First-principles data

crystal, symmetry, case, measured, theory, remark, formation energy [eV/atom]
FeIrTa3V3, "R3, No. 146", -, -, AM05, doubtful: it includes the strain energy of another functional's geometry, -0.28
Ti3W, "Cmcm, No. 63", -, -, TM, doubtful: it includes the strain energy of another functional's geometry, 0.06
Co3NiPt2Si3, "P3m1, No. 156", -, -, r2SCAN, -, -0.40
InGa4P3As2, Imm2, -, -, PET-MAD-S 1.6 (machine-learned potential), -, -0.45
BaGeSn2, "I-42m, No. 121", -, -, MACE-MPA-0 (machine-learned potential), -, -0.36
Ca2IrGaO6, C2/m, -, -, MACE-MPA-0 (machine-learned potential), -, -2.07
CaGe4MgO10, "Pmc21, No. 26", -, -, r2SCAN, -, -2.22
CGeSi8, "R3m, No. 160", -, -, HSE06, doubtful: it includes the strain energy of another functional's geometry, 0.22
Nb2TaTe8W, "Imm2, No. 44", -, -, r2SCAN, doubtful: it includes the strain energy of another functional's geometry, -0.37
GaHf4Sb2Zr2, "Amm2, No. 38", -, -, BEEF-vdW, -, -0.53
La3NiSn, "P63/mmc, No. 194", -, -, HSE06, doubtful: it includes the strain energy of another functional's geometry, -0.48
CaMg2O8P2, "P-3, No. 147", -, -, BEEF-vdW, doubtful: it includes the strain energy of another functional's geometry, -2.79
Ni3RhSe8, "P-3m1, No. 164", "two-dimensional structure, 1 layer", -, r²SCAN+D3(BJ), -, -0.23
Ge2IrPd, "Pmn21, No. 31", -, -, optB88-vdW, doubtful: it includes the strain energy of another functional's geometry, -0.27
Y3Ir2NiAl3, P-62m, -, -, PBEsol, -, -0.79
AlGaNi8V2, "P-1, No. 2", -, -, BEEF-vdW, -, -0.28
Al3Ga2InSb6, "R3, No. 146", -, -, PET-OMAD-S+D3(BJ) (machine-learned potential), -, -0.03
BaSr3Cu2, C2/m, -, -, r2SCAN, -, -0.03
Al3Fe6HfZr2, "Immm, No. 71", -, -, r2SCAN, doubtful, -0.14
Al4Co4Ru2TiW, "Pmm2, No. 25", -, -, r2SCAN, -, -0.50
BaSr3Si8, P-3m1, -, -, HSE06, doubtful: it includes the strain energy of another functional's geometry, -0.37
NbS5Te3V2W, "Pm, No. 6", -, -, SCAN+rVV10, -, -0.76
Mg2In9Ga, P4/mmm, -, -, vdW-DF2, doubtful: it includes the strain energy of another functional's geometry, 0.18
Ba2FeCu3Ga10, Cm, -, -, r2SCAN, doubtful: it includes the strain energy of another functional's geometry, -0.25
NbSi4Ti, "F222, No. 22", -, -, PBEsol, -, -0.67
AsSe3Sn, "P63mc, No. 186", "two-dimensional structure, 1 layer", -, r²SCAN+D3(BJ), -, -0.17
In5ScTi4, "P4/mmm, No. 123", -, -, vdW-DF-cx, doubtful: it includes the strain energy of another functional's geometry, -0.24
LuNi, "Pnma, No. 62", -, "formation enthalpy -95 kJ/mol (give or take 0.023, by high-temperature direct synthesis calorimetry)", MACE-MPA-0 (machine-learned potential), -, -0.53
SnTi5, "Cmmm, No. 65", -, -, PBEsol, -, -0.22
Br2Cl3Tl5, "C2/m, No. 12", -, -, r²SCAN+SOC, doubtful: it includes the strain energy of another functional's geometry, -1.02
Ag4NiSc5, "P4/mmm, No. 123", -, -, PET-OMat-S (machine-learned potential), -, -0.32
Br4CsInK2, "I4/mmm, No. 139", -, -, HSE06, -, -1.62